Computed values

ordered InP₀.₅As₀.₅ in P-4m2, no. 115, V_P×, 32-atom host supercell by revPBE+D3(BJ) -> calculated widest band gap in the vicinity of the Fermi level 0.592 eV, calculated occupied-unoccupied gap 0.000 eV
Zr₂LaNaO₆ in Imm2, no. 44 by r²SCAN -> calculated widest band gap in the vicinity of the Fermi level 4.290 eV, calculated occupied-unoccupied gap 4.290 eV
GeSb₂Te₄, V_Sb× (site 1 of 2) in a sheet, 28-atom host supercell by LAK -> calculated widest band gap in the vicinity of the Fermi level 0.593 eV, calculated occupied-unoccupied gap 0.000 eV
AlYO₃ in Imma, no. 74 by r²SCAN -> calculated widest band gap in the vicinity of the Fermi level 4.955 eV, calculated occupied-unoccupied gap 4.955 eV
SrBaNBr in R3m, no. 160 by PBE -> calculated widest band gap in the vicinity of the Fermi level 1.556 eV, calculated occupied-unoccupied gap 1.556 eV
half-Heusler NiScSb by LAK -> calculated widest band gap in the vicinity of the Fermi level 0.457 eV, calculated occupied-unoccupied gap 0.457 eV; vs measured: band gap = 0.38 eV (Arrhenius fit of resistivity)
Mg3Zn3TeSe5 in P31m, Sb substituting for Se (next to 1 Mg and 3 Zn), 20% Sb by PBEsol (remark: doubtful) -> calculated widest band gap in the vicinity of the Fermi level 1.343 eV
6H-GeC in P6₃mc, no. 186 by HSE06@PBE -> calculated widest band gap in the vicinity of the Fermi level 2.893 eV, calculated occupied-unoccupied gap 2.893 eV
Mg2SiO4 in Fd-3m by HSE06 -> calculated widest band gap in the vicinity of the Fermi level 6.917 eV, calculated occupied-unoccupied gap 6.917 eV; vs measured: Mg2SiO4 (forsterite, Pnma): band gap = 8.7 eV (300 K, normal-incidence specular reflectance)
CdBa₃F₈ in Pm, no. 6, V_Ba× (site 1 of 3), 24-atom host supercell by r²SCAN -> calculated widest band gap in the vicinity of the Fermi level 5.784 eV, calculated occupied-unoccupied gap 0.000 eV
Sc₅GaN₆ in P-6m2, no. 187, V_Sc× (site 3 of 3), 36-atom host supercell by HSE06 (remark: doubtful: the moment doesn't fit the electron count, so bands are partly filled on this k-mesh) -> calculated widest band gap in the vicinity of the Fermi level 1.496 eV, calculated occupied-unoccupied gap 0.000 eV, total magnetic moment per cell 2.5 μB, largest atomic spin magnetic moment 0.455 μB
ordered Al₀.₅Ga₀.₅N in P-4m2, no. 115, V_N× (next to 2 Al and 2 Ga), 32-atom host supercell by PBE -> calculated widest band gap in the vicinity of the Fermi level 2.073 eV, calculated occupied-unoccupied gap 0.000 eV
ordered W₀.₅Mo₀.₅Te₂ in P-3m1, no. 164, Teᵢ×, 36-atom host supercell by revTPSS -> calculated widest band gap in the vicinity of the Fermi level 0.406 eV, calculated occupied-unoccupied gap 0.406 eV
InSc₂YN₄ in Pmm2, no. 25, Neᵢ×, +2% biaxial epitaxial strain on (001) (ordered-phase indexing), 32-atom simulation cell by PBE0 -> calculated widest band gap in the vicinity of the Fermi level 2.677 eV, calculated occupied-unoccupied gap 2.677 eV
Sr4Se3S in Pm-3m, neutral S interstitial, 32-atom cell by revPBE+D3(BJ) -> calculated widest band gap in the vicinity of the Fermi level 2.577 eV, calculated occupied-unoccupied gap 2.577 eV
2H-WSe₂, ε_biaxial = +0.8%, strain plane (0001) by HSE06 -> calculated widest band gap in the vicinity of the Fermi level 1.345 eV, calculated occupied-unoccupied gap 1.345 eV; vs measured: unstrained WSe2 (2H, P63/mmc): band gap = 1.2 eV
Al₂ZnS₄ in I-4, no. 82 by r2SCAN+D3(BJ) -> calculated widest band gap in the vicinity of the Fermi level 3.686 eV, calculated occupied-unoccupied gap 3.686 eV; vs measured: Al2ZnS4 (spinel, Fd-3m): band gap = 3.42 eV
Ge2Sc2Te5 in P-3m1, neutral H interstitial, 36-atom cell by r2SCAN0 -> calculated widest band gap in the vicinity of the Fermi level 1.669 eV, calculated occupied-unoccupied gap 1.669 eV, total magnetic moment per cell 1 μB, largest atomic spin magnetic moment 0.705 μB
ordered In₀.₅Ga₀.₃₇₅Al₀.₁₂₅N in P-4, no. 81 by r²SCAN -> calculated widest band gap in the vicinity of the Fermi level 0.970 eV, calculated occupied-unoccupied gap 0.970 eV
3C-SiC by PBE+D3(BJ) -> calculated widest band gap in the vicinity of the Fermi level 1.361 eV, calculated occupied-unoccupied gap 1.361 eV; vs measured: band gap = 2.3 eV (β, sphalerite, 298 K)
ordered GaTe₀.₅Se₀.₅ in R3m, no. 160, Cl_Se, doped with 7.69% chlorine, biaxially strained by -1% in the ordered crystal's own (0001) plane by PBEsol+D3(BJ) -> calculated widest band gap in the vicinity of the Fermi level 0.335 eV, calculated occupied-unoccupied gap 0.000 eV; vs measured: GaTe0.5Se0.5 (alloy, monoclinic, C2/m): band gap = 1.8 eV (nanostructure, photoluminescence)
ordered MoS₁.₇₅Se₀.₂₅ in Cm, no. 8 by r2SCAN+D3(BJ) -> calculated widest band gap in the vicinity of the Fermi level 0.941 eV, calculated occupied-unoccupied gap 0.941 eV
SnSi5C6 in P3m1, neutral C vacancy (site 6 of 6), 36-atom cell by GFN1-xTB (tight binding) -> calculated widest band gap in the vicinity of the Fermi level 0.787 eV, calculated occupied-unoccupied gap 0.000 eV
PbCaTi2O6 in Pmm2, F substituting for O (site 2 of 4), 16.7% F by r²SCAN -> calculated widest band gap in the vicinity of the Fermi level 2.477 eV, calculated occupied-unoccupied gap 0.000 eV
AlB₃N₄ in Amm2, no. 38, V_N× (next to 4 B), 48-atom host supercell by HSE06@PBE -> calculated widest band gap in the vicinity of the Fermi level 1.945 eV, calculated occupied-unoccupied gap 0.784 eV, total magnetic moment per cell 1 μB, largest atomic spin magnetic moment 0.096 μB
ordered AlP₀.₅Sb₀.₅ in P3m1, no. 156, Alᵢ×, 36-atom host supercell by r²SCAN -> calculated widest band gap in the vicinity of the Fermi level 0.735 eV, calculated occupied-unoccupied gap 0.000 eV
MnSiN₂ in Pna2₁, no. 33, In_Si, 1 out of 8 by PBEsol -> calculated widest band gap in the vicinity of the Fermi level 1.080 eV, calculated occupied-unoccupied gap 0.000 eV; vs measured: undoped MnSiN2 (Pna21): band gap = 3.5 eV (powder, diffuse reflectance)
Cd3HgZn2S6 in Cm, Mg substituting for Cd (site 2 of 3), 1 in 9 by PBE0@PBE -> calculated widest band gap in the vicinity of the Fermi level 2.846 eV, calculated occupied-unoccupied gap 2.846 eV
In2Ga2SSe3 in P3m1, neutral Se vacancy (site 2 of 3), 32-atom cell by HSE06@PBE -> calculated widest band gap in the vicinity of the Fermi level 0.710 eV, calculated occupied-unoccupied gap 0.710 eV
ordered Hf₀.₅Zr₀.₅SiO₄ in I-4m2, no. 119, Sb_Si (site 2 of 2), 25% Sb doping by HSE06 (remark: doubtful: a missing or small moment may come from starting with too little spin, or none) -> calculated widest band gap in the vicinity of the Fermi level 2.451 eV, calculated occupied-unoccupied gap 0.000 eV, total magnetic moment per cell 0.000 μB, largest atomic spin magnetic moment 0.000 μB
ordered GaSe₀.₅S₀.₅ in P3m1, no. 156 by r2SCAN+D3(BJ) -> calculated widest band gap in the vicinity of the Fermi level 1.587 eV, calculated occupied-unoccupied gap 1.587 eV
rhombohedral LaAlO3 in R-3c, Zr substituting for La, 1 in 8 by PBEsol -> calculated widest band gap in the vicinity of the Fermi level 3.051 eV, calculated occupied-unoccupied gap 0.244 eV; vs measured: undoped LaAlO3 (R-3c): band gap = 5.6 eV (single crystal, optical measurement)